DFT results

We ran r2SCAN meta-GGA on a sheet of tetragonal MgSn3O4 (I4mm, no. 107) (1L) (remark: doubtful) and found that its CBM depth below vacuum is 2.25 eV.
When a Cs dopant on a Ba site in tetragonal Ba2IrPt3Ge4 (P-4m2, no. 115) (1-in-8 replacement) is calculated with optB88-vdW (remark: doubtful: it includes the strain energy of another functional's geometry), the energy of substitution is 2.72 eV.
When a (0 1 0)-oriented surface of monoclinic IrSb2 (P2_1/c, no. 14) (13.1 Å thick) is calculated with HSE06 hybrid DFT, the CBM depth below vacuum is 4.65 eV.
We ran DFT-LDA on monoclinic Ti3Te2Se2 (Pm, no. 6) (remark: doubtful: it includes the strain energy of another functional's geometry) and found that its enthalpy of formation is -1.03 eV/atom.
When an In dopant on a Hg site (next to 1 S and 3 Se) in monoclinic Hg3SSe2 (Cm, no. 8) (1-in-18 replacement) is calculated with DFT-LDA (remark: doubtful: it includes the strain energy of another functional's geometry), the energy of substitution is -0.41 eV.
We ran DFT-LDA on a (0 1 0)-oriented surface of orthorhombic ordered Ge0.75Si0.25 (Pmm2, no. 25) (hydrogen-terminated film, 19.5 Å thick) and found that its CBM depth below vacuum is 3.40 eV.
When a (1 0 0)-oriented surface of triclinic InSeO3F (P-1, no. 2) (8.2 Å thick) is calculated with GGA-PBEsol, the specific surface energy is 0.35 J/m2.
We ran GGA-PBEsol on a Ti dopant on a vanadium site (site 2 of 2) in tetragonal V3Mo5 (P4/mmm, no. 123) (dopant: Ti, 16.7%) and found that its DOS near EF (about ±0.4 eV) is 0.686 states/eV per atom.
When tetragonal La4HfZrRu2As4O4 (I-42m, no. 121) is calculated with r2SCAN meta-GGA, the D_calc is 7.446 g/cm3, the mean distance to the closest neighbouring atom is 2.502 Å, the cell parameter a is 5.731 Å, the lattice constant c is 18.89 Å, the mean separation ⟨d⟩ between zirconium and its 8 closest neighbors is 2.759 Å and the mean separation ⟨d⟩ between hafnium and its 8 closest neighbors is 2.746 Å.
We ran r2SCAN+D3(BJ) on Ti substituting for Ga in GaS (R-3m) (25% Ti) (remark: doubtful: the moment doesn't fit the electron count, so bands are partly filled on this k-mesh) and found that its net spin magnetic moment per cell is 0.714 μ_B and its largest on-site spin moment is 0.462 μ_B.
When a Cr dopant on a W site in trigonal Nb5WC3 (P3m1, no. 156) (1-in-4 replacement) is calculated with GGA-PBEsol, the energy of substitution is 0.44 eV.
When the (0001) surface of Pd2Cu7 (P-31m) (12.5 Å film) is calculated with r2SCAN meta-GGA, the vacuum work function is 4.77 eV.
When monoclinic Sr2Ir2Sn (C2/c, no. 15) is calculated with PET-OMAD-S (machine-learned potential), the VRH shear modulus G is 34.94 GPa, the Young's modulus E in the Hill approximation is 90.43 GPa, the isotropic Poisson ratio (VRH) is 0.294, the polycrystalline P-wave velocity is 3.582 km s⁻¹, the transverse elastic wave velocity in the polycrystal is 1.935 km s⁻¹ and the θD from elastic constants is 222.5 K.
When trigonal LaCuS2 (P3m1, no. 156) is calculated with r2SCAN meta-GGA, the volume per atom is 22.8 Å³ per atom. In the lab, LaCuS2 (P21/c) shows a volume of 20.86 Å³/atom (diffraction).
We ran GGA-PBEsol on P substituting for O (site 5 of 5) in Lu2Si2O7 (P21/m) (1 in 28) and found that its net spin magnetic moment per cell is 1 μ_B and its largest on-site spin moment is 0.333 μ_B.
We ran PET-MAD-S 1.6+D3(BJ) (machine-learned potential) on monoclinic Mg6Zn3HgS2Te8 (Cm, no. 8) and found that its transverse elastic wave velocity in the polycrystal is 1.859 km s⁻¹ and its θD from elastic constants is 200.7 K.